Calculated properties

PBE0@PBE gives NaLiSe (space group F-43m) (-2.25% biaxial strain in the (001) plane, other dimensions held) a calculated electronic band gap of 4.19 eV.
DFT-PBE predicts that Ca3ZnF8 (space group Cmmm) has a m_e* of 0.67 m_0.
DFT (r2SCAN) gives PdNiGeSi (space group Pm) an E_form of -0.40 eV/atom.
GFN1-xTB (tight binding) gives SnSi3 (space group Pmma) a mean atomic volume of 24.3 Å^3/atom.
revPBE predicts that Sc2Ru3Cu3C2 (space group P4mm) (remark: doubtful: it includes the strain energy of another functional's geometry) has an E_form of -0.09 eV/atom.
PET-OMat-S (machine-learned potential) predicts that In6GaAlN8 (space group P3m1) has a compression modulus of 132 GPa.
DFT-PBEsol predicts that CdCl2-type CdBr2 has a calculated electronic band gap of 2.60 eV. When CdBr2 (R-3m) is measured, the band gap is 4.47 eV.
PBE+U gives EuAg5In (space group Pnma) a unit-cell parameter a of 9.176 Å, a lattice constant b of 5.796 Å and a lattice parameter c of 11.49 Å. Measurements on EuAg5In (Pnma) find a = 9.12, b = 5.645, c = 11.437 Å (296 K, diffraction, on the paper's own axes).
DFT (LDA) predicts that PtNi3SiGe3 (space group Pm) has a D(E) averaged from about 0.2 eV below to about 0.2 eV above E_F of 0.286 states/eV per atom.
PET-OMat-S (machine-learned potential) gives α-NbPd3 ((100) biaxial strain, ε = -1.2%) a mean atomic volume of 15.5 Å^3/atom. Experiment gives unstrained NbPd3 (I4/mmm) a volume of 15.01 Å³/atom (diffraction).
DFT (LDA) gives TiTaMo6 (space group P4/mmm) a calculated electronic band gap of 0.00 eV.
DFT (LDA) gives In4P2AsSb (space group P-42m) an elastic stiffness constant C44 of 35.72 GPa, a Hill-averaged Poisson ratio of 0.301, an empirical-model Hv of 4.156 GPa, an isotropic aggregate V_P of 4.239 km s⁻¹, a transverse wave speed c_T in a polycrystalline solid of 2.261 km s⁻¹ and a Debye characteristic temperature from elastic data of 248.6 K.
DFT (r2SCAN) predicts that Pt7NiGe3Si5 (space group Pm) ((001) biaxial strain, ε = -1.2%) has a D(E) averaged from about 0.4 eV below to about 0.4 eV above E_F of 0.267 states/eV per atom.
DFT (LDA) gives FeMg2TaO6 (space group Fm-3m) a D(E) averaged from about 0.2 eV below to about 0.2 eV above E_F of 0.327 states/eV per atom, a spin polarization near the Fermi level of -96.91 % and a largest single-site spin moment (m_max) of 0.917 Bohr magnetons.
DFT-PBE gives Li2PbMgP2O8 (space group P-3) (-0.8% uniaxial strain along [11-20]) (remark: doubtful) a harmonic average of the effective mass of holes over crystal directions of 4.308 m_0.
DFT-PBEsol gives Zr2TaNb2N5 (space group R3m) a unit-cell parameter a of 3.149 Å, a lattice parameter c of 38.35 Å, a density of 9.367 g/cm^3, an average nearest-neighbor distance of 2.206 Å, a minimum distance from Nb to its nearest neighbors of 2.199 Å and a first-shell Nb bond distance (max.) of 2.224 Å.
DFT-PBE predicts that NbV2Pd5Ni4 (space group Pmmn) has a mean atomic volume of 13.6 Å^3/atom.
DFT-PBE gives HgPbO3 (space group R32) a mean atomic volume of 15.3 Å^3/atom.
DFT (r2SCAN) predicts that GeAlAsSe (space group P4/mmm) has a D(E) averaged from about 0.2 eV below to about 0.2 eV above E_F of 0.176 states/eV per atom and a mean magnitude of the group velocity on the Fermi surface of 10.21 10⁵ m/s.
DFT-PBE predicts that Sc2InHf2N5 (space group R-3m) has a unit-cell parameter a of 3.236 Å, a lattice parameter c of 43.41 Å, a density of 7.992 g/cm^3 and an average nearest-neighbor distance of 2.270 Å.
PBE+D3(BJ) gives W2S3Se (space group P2/m) an energy relative to the ordered Pmm2 structure of -1.605 meV atom⁻¹.
PET-OMat-S (machine-learned potential) gives Ga6N3P2As (space group P3m1) ((0001) biaxial strain, ε = -2.4%) an E_strained − E_unstrained of 11.37 meV atom⁻¹ and an average in-plane normal stress (+ tensile, − compressive) of -4.778 GPa.
GFN1-xTB (tight binding) predicts that Pb2SeTe (space group P4mm) (-1% uniaxial strain along [001]) has a mean atomic volume of 28.7 Å^3/atom.
GW (G₀W₀@PBEsol) gives ScAlO3 (space group R32) a calculated lowest direct bandgap of 7.015 eV.